{"compound": "LaPoCl", "space_group": "P4/nmm", "method": "r2SCAN+rVV10", "modulus of rigidity (G) [GPa]": 28.7, "Young's modulus of elasticity [GPa]": 74.0, "Poisson's coefficient ν": 0.29, "mass density [g cm⁻³]": 7.17, "bulk modulus [GPa]": 58.4, "A^U": 0.26}
{"compound": "Mo6VNb", "space_group": "P4/mmm", "method": "r²SCAN", "modulus of rigidity (G) [GPa]": 108, "Young's modulus of elasticity [GPa]": 283, "Poisson's coefficient ν": 0.31, "mass density [g cm⁻³]": 9.59, "bulk modulus [GPa]": 252, "A^U": 0.41}
{"compound": "Rh6MgY5", "space_group": "Immm", "method": "r²SCAN", "modulus of rigidity (G) [GPa]": 43.6, "Young's modulus of elasticity [GPa]": 116, "Poisson's coefficient ν": 0.33, "mass density [g cm⁻³]": 7.87, "bulk modulus [GPa]": 116, "A^U": 0.02}
{"compound": "MnV12Si3", "space_group": "Pmmm", "method": "r²SCAN", "modulus of rigidity (G) [GPa]": 99.7, "Young's modulus of elasticity [GPa]": 253, "Poisson's coefficient ν": 0.27, "mass density [g cm⁻³]": 6.10, "bulk modulus [GPa]": 185, "A^U": 0.03}
{"compound": "HfLaN2", "space_group": "R-3m", "method": "r²SCAN", "modulus of rigidity (G) [GPa]": 125, "Young's modulus of elasticity [GPa]": 309, "Poisson's coefficient ν": 0.24, "mass density [g cm⁻³]": 10, "bulk modulus [GPa]": 194, "A^U": 0.08}
{"compound": "jeppeite (K2Ti6O13)", "space_group": "C2/m", "method": "r²SCAN", "modulus of rigidity (G) [GPa]": 59.8, "Young's modulus of elasticity [GPa]": 155, "Poisson's coefficient ν": 0.30, "mass density [g cm⁻³]": 3.57, "bulk modulus [GPa]": 121, "A^U": 0.62, "expt.": "Young's modulus 274.4 GPa (single crystal, whisker, along its axis), density 3.3 g/cm³ (single crystal, whiskers)"}
{"compound": "Sn3Ca7N2", "space_group": "Cmmm", "method": "r²SCAN", "modulus of rigidity (G) [GPa]": 41.7, "Young's modulus of elasticity [GPa]": 98.4, "Poisson's coefficient ν": 0.18, "mass density [g cm⁻³]": 3.83, "bulk modulus [GPa]": 51.2, "A^U": 0.08}
{"compound": "InTiPt2", "space_group": "Pmmn", "method": "r²SCAN", "modulus of rigidity (G) [GPa]": 54.5, "Young's modulus of elasticity [GPa]": 149, "Poisson's coefficient ν": 0.37, "mass density [g cm⁻³]": 14, "bulk modulus [GPa]": 185, "A^U": 1.2}
{"compound": "Zn2Ba3Sb2As2", "space_group": "C2/m", "method": "r2SCAN+rVV10", "modulus of rigidity (G) [GPa]": 24.1, "Young's modulus of elasticity [GPa]": 60.0, "Poisson's coefficient ν": 0.25, "mass density [g cm⁻³]": 5.67, "bulk modulus [GPa]": 38.8, "A^U": 0.60}
{"compound": "VKO3", "space_group": "Pbcm", "method": "r²SCAN", "modulus of rigidity (G) [GPa]": 11.4, "Young's modulus of elasticity [GPa]": 30.6, "Poisson's coefficient ν": 0.34, "mass density [g cm⁻³]": 2.93, "bulk modulus [GPa]": 31.9, "A^U": 12, "expt.": "density 2.9 g/cm³ (orthorhombic, directly measured), bulk modulus 84.7 GPa (single crystal, linear P-V fit, diamond-anvil single-crystal XRD)"}
{"compound": "La3GeP", "space_group": "Pmmn", "method": "r2SCAN+rVV10", "modulus of rigidity (G) [GPa]": 27.5, "Young's modulus of elasticity [GPa]": 71.6, "Poisson's coefficient ν": 0.30, "mass density [g cm⁻³]": 5.87, "bulk modulus [GPa]": 59.8, "A^U": 0.67}
{"compound": "PdTi6N", "space_group": "P-1", "method": "r²SCAN", "modulus of rigidity (G) [GPa]": 61.5, "Young's modulus of elasticity [GPa]": 161, "Poisson's coefficient ν": 0.31, "mass density [g cm⁻³]": 5.60, "bulk modulus [GPa]": 137, "A^U": 0.76}
{"compound": "AlTc2", "space_group": "I4/mmm", "method": "r²SCAN", "modulus of rigidity (G) [GPa]": 133, "Young's modulus of elasticity [GPa]": 338, "Poisson's coefficient ν": 0.27, "mass density [g cm⁻³]": 8.87, "bulk modulus [GPa]": 244, "A^U": 0.88, "expt.": "density 8.895 g/cm³ (X-ray)"}
{"compound": "Al2Li3", "space_group": "R-3m", "method": "r²SCAN", "modulus of rigidity (G) [GPa]": 37.3, "Young's modulus of elasticity [GPa]": 85.1, "Poisson's coefficient ν": 0.14, "mass density [g cm⁻³]": 1.53, "bulk modulus [GPa]": 38.9, "A^U": 1.9}
{"compound": "EuSbO4", "space_group": "P21/c", "method": "r²SCAN", "modulus of rigidity (G) [GPa]": 66.6, "Young's modulus of elasticity [GPa]": 174, "Poisson's coefficient ν": 0.31, "mass density [g cm⁻³]": 7.25, "bulk modulus [GPa]": 150, "A^U": 1.1}
{"compound": "Y5BTe4", "space_group": "I4", "method": "r2SCAN+rVV10", "modulus of rigidity (G) [GPa]": 37.5, "Young's modulus of elasticity [GPa]": 93.9, "Poisson's coefficient ν": 0.25, "mass density [g cm⁻³]": 5.88, "bulk modulus [GPa]": 63.2, "A^U": 0.50}
{"compound": "C4H12ORe", "space_group": "C2/c", "method": "r2SCAN+rVV10", "modulus of rigidity (G) [GPa]": 7.9, "Young's modulus of elasticity [GPa]": 19.3, "Poisson's coefficient ν": 0.22, "mass density [g cm⁻³]": 2.82, "bulk modulus [GPa]": 11.5, "A^U": 0.13}
{"compound": "NbN", "space_group": "I41md", "method": "r²SCAN", "modulus of rigidity (G) [GPa]": 245, "Young's modulus of elasticity [GPa]": 589, "Poisson's coefficient ν": 0.20, "mass density [g cm⁻³]": 8.17, "bulk modulus [GPa]": 331, "A^U": 0.06, "expt.": "NbN (hexagonal epsilon, P63/mmc): shear modulus 201 GPa (ceramic, 300 K, ultrasonic measurements), bulk modulus 373 GPa (ceramic, 300 K, ultrasonic measurements); NbN (hexagonal epsilon-NbN, P63/mmc): Poisson's ratio 0.272 (ceramic, 300 K, ultrasonic interferometry); NbN (δ, cubic, Fm-3m): density 8.3 g/cm³; NbN (ε, hexagonal, P63/mmc): Young's modulus 480 GPa"}
{"compound": "BiAg3O4", "space_group": "P-43n", "method": "r²SCAN", "modulus of rigidity (G) [GPa]": 10.7, "Young's modulus of elasticity [GPa]": 31.0, "Poisson's coefficient ν": 0.46, "mass density [g cm⁻³]": 8.59, "bulk modulus [GPa]": 115, "A^U": 4.5}
{"compound": "HfLa2O5", "space_group": "Pnma", "method": "r²SCAN", "modulus of rigidity (G) [GPa]": 54.6, "Young's modulus of elasticity [GPa]": 143, "Poisson's coefficient ν": 0.31, "mass density [g cm⁻³]": 6.79, "bulk modulus [GPa]": 122, "A^U": 0.23}
{"compound": "TlPdLa", "space_group": "P-62m", "method": "r²SCAN", "modulus of rigidity (G) [GPa]": 25.1, "Young's modulus of elasticity [GPa]": 68.1, "Poisson's coefficient ν": 0.36, "mass density [g cm⁻³]": 10.1, "bulk modulus [GPa]": 79.0, "A^U": 0.50}
{"compound": "Cu4Pd5Cr", "space_group": "P4/mmm", "method": "r²SCAN", "modulus of rigidity (G) [GPa]": 47.3, "Young's modulus of elasticity [GPa]": 130, "Poisson's coefficient ν": 0.37, "mass density [g cm⁻³]": 10.3, "bulk modulus [GPa]": 167, "A^U": 8.1}
{"compound": "Zn2Pd8Mn", "space_group": "C2/m", "method": "r²SCAN", "modulus of rigidity (G) [GPa]": 52.4, "Young's modulus of elasticity [GPa]": 142, "Poisson's coefficient ν": 0.36, "mass density [g cm⁻³]": 10.7, "bulk modulus [GPa]": 164, "A^U": 1.5}
{"compound": "Au3Ag2Mg", "space_group": "Cmmm", "method": "r²SCAN", "modulus of rigidity (G) [GPa]": 28.5, "Young's modulus of elasticity [GPa]": 79.1, "Poisson's coefficient ν": 0.39, "mass density [g cm⁻³]": 13.3, "bulk modulus [GPa]": 116, "A^U": 1.4}
{"compound": "In3Ti4", "space_group": "P6/mmm", "method": "r²SCAN", "modulus of rigidity (G) [GPa]": 72.8, "Young's modulus of elasticity [GPa]": 175, "Poisson's coefficient ν": 0.20, "mass density [g cm⁻³]": 6.66, "bulk modulus [GPa]": 96.6, "A^U": 0.00}
{"compound": "Nb2TeS3", "space_group": "Pm", "method": "r2SCAN+rVV10", "modulus of rigidity (G) [GPa]": 27.4, "Young's modulus of elasticity [GPa]": 67.7, "Poisson's coefficient ν": 0.23, "mass density [g cm⁻³]": 5.19, "bulk modulus [GPa]": 32.2, "A^U": 4.3}
{"compound": "Sr2Mg5Zn5", "space_group": "Pmmm", "method": "r²SCAN", "modulus of rigidity (G) [GPa]": 31.2, "Young's modulus of elasticity [GPa]": 75.0, "Poisson's coefficient ν": 0.20, "mass density [g cm⁻³]": 3.89, "bulk modulus [GPa]": 41.7, "A^U": 0.17}
{"compound": "TiCaN2", "space_group": "Pmmn", "method": "r²SCAN", "modulus of rigidity (G) [GPa]": 58.9, "Young's modulus of elasticity [GPa]": 154, "Poisson's coefficient ν": 0.30, "mass density [g cm⁻³]": 3.60, "bulk modulus [GPa]": 120, "A^U": 2.7}
{"compound": "GaTeF", "space_group": "Pnnm", "method": "r2SCAN+rVV10", "modulus of rigidity (G) [GPa]": 16.6, "Young's modulus of elasticity [GPa]": 41.6, "Poisson's coefficient ν": 0.25, "mass density [g cm⁻³]": 5.23, "bulk modulus [GPa]": 25.8, "A^U": 1.1}
{"compound": "Sc4AsTe4", "space_group": "C2/m", "method": "r2SCAN+rVV10", "modulus of rigidity (G) [GPa]": 39.1, "Young's modulus of elasticity [GPa]": 95.0, "Poisson's coefficient ν": 0.21, "mass density [g cm⁻³]": 5.41, "bulk modulus [GPa]": 55.0, "A^U": 0.29}
{"compound": "ZnSc3O", "space_group": "Pm-3m", "method": "r²SCAN", "modulus of rigidity (G) [GPa]": 83.1, "Young's modulus of elasticity [GPa]": 199, "Poisson's coefficient ν": 0.20, "mass density [g cm⁻³]": 4.37, "bulk modulus [GPa]": 109, "A^U": 0.00}
{"compound": "GeIr2Se5", "space_group": "P2/m", "method": "r2SCAN+rVV10", "modulus of rigidity (G) [GPa]": 34.2, "Young's modulus of elasticity [GPa]": 84.7, "Poisson's coefficient ν": 0.24, "mass density [g cm⁻³]": 8.29, "bulk modulus [GPa]": 39.1, "A^U": 3.2}